Simulation summary

When TiZr2N3 (P-3m1) is calculated with DFT-PBE, the density of states within about 0.4 eV of the Fermi level is 0.363 states/eV per atom.

We ran SCAN on delta-Ni₂Al₃ and found that its density of states within about 0.4 eV of the Fermi level is 0.282 states/eV per atom.

As measured, BiNaS2 (alloy, Fm-3m) has a band gap of 1.4 eV (nanostructure, optical absorption). When rhombohedral BiNaS₂ (R3̄m, #166) is calculated with DFT-PBEsol, the calculated band gap is 1.32 eV.

We ran DFT-PBEsol on Ge substituting for Tl in antiperovskite Y3TlC (Pm-3m) (1 in 8) and found that its substitution energy is -0.46 eV.

When a (110)-cut slab of AlAs (film thickness ~10 Å) is calculated with HSE06+D3(BJ), the calculated band gap is 1.44 eV.

We ran vdW-DF-C09 on a neutral oxygen monovacancy in alpha-SnO (simulation box of 32 atoms) and found that its density of states within about 0.4 eV of the Fermi level is 0.057 states/eV per atom.

When the (100) facet of tetragonal CuZrSiAs (P4/nmm, #129) (d_slab = 5.5 Å) is calculated with optB88-vdW, the work function is 4.56 eV.

We ran WC on the (112̄0) facet of trigonal AlScN₂ (P3m1, #156) (d_slab = 6.7 Å) and found that its ionization energy is 4.23 eV.

We ran DFT (LDA) on a (100)-cut slab of Ni₃Pt₂ (slab thickness ca. 8 Å, Miller indices {211} in the underlying cubic lattice, Pd substitution at the outermost Pt positions) and found that its work function is 5.20 eV.

We ran SevenNet-l3i5 (machine-learned potential) on the (110) facet of monoclinic CoGe (d_slab = 10.6 Å) and found that its surface energy is 1.26 J/m2.

When an atomically thin sheet of monoclinic PtSnS₄ (C2/m, #12) (4-layer stack) is calculated with PBE+D3(BJ), the mean distance to the nearest neighbour is 2.427 Å, the height between the outermost atoms is 19.09 Å and the mean spacing of the layers is 5.423 Å.

We ran rev-vdW-DF2 on an atomically thin sheet of monoclinic Sn₂Ge₆S₃Se₅ (Pm, #6) (2-layer stack) and found that its mean distance to the nearest neighbour is 2.542 Å, its height between the outermost atoms is 19.39 Å and its mean spacing of the layers is 11.10 Å.

We ran HSEsol on a tin atom occupying a titanium lattice site in rhombohedral BiTiLa₂O₆ (R3, #146) (1/4 substitution) and found that its calculated widest gap near the Fermi level is 1.684 eV, its calculated gap between filled and empty levels is 1.438 eV, its net spin moment of the cell is 4 μB and its largest spin moment on one atom is 0.116 μB.

We ran PET-MAD-S 1.6 (machine-learned potential) on the (110) facet of NaCl-type AgI (d_slab = 6.3 Å) and found that its surface energy is 0.31 J/m2.

We ran DFT-PBE on orthorhombic Re₂Nb₂TaSc (Imm2, #44) and found that its volume is 18.1 Å³/atom.

We ran PET-OMat-S (machine-learned potential) on IrCuAl2 (Cmme) and found that its energy of formation is -0.66 eV/atom.

When triclinic Fe₄Re₄Hf₂CdMg (P1, #1) is calculated with AM05, the density of states within about 0.4 eV of the Fermi level is 0.916 states/eV per atom, the spin polarisation near the Fermi level is -3.33 % and the largest spin moment on one atom is 1.426 μB.

When the (010) surface of ZrTiSi4 (Amm2) (7.2 Å film) is calculated with rVV10, the work function is 4.54 eV.

We ran SevenNet-l3i5 (machine-learned potential) on a boron atom occupying a silicon lattice site (next to 1 Ge and 3 Si) in triclinic SiGe (P1̄, #2) (1/16 substitution) and found that its substitution energy is 0.52 eV.

When the (010) surface of TaNbO5 (Cm) (3.8 Å film) is calculated with SevenNet-l3i5 (machine-learned potential), the surface energy is 0.55 J/m2.

We ran WC on orthorhombic AlWTi (Fmm2, #42) and found that its density of states within about 0.2 eV of the Fermi level is 0.803 states/eV per atom.

We ran DFT (r2SCAN) on the (112̄0) facet of hexagonal Re₃N (P6̄m2, #187) (d_slab = 8.4 Å) and found that its calculated band gap is 0.00 eV.

We ran DFT-PBEsol on monoclinic SnGe₃O₈ (P2, #3) and found that its mean distance from Sn to its 6 nearest neighbours is 2.050 Å and its mean distance from Ge to its 6 nearest neighbours is 1.915 Å.

We ran PBE+D3(BJ) on As substituting for S (site 3 of 3) in Sn2S3Se (P3m1) (1 in 12) and found that its substitution energy is 1.80 eV.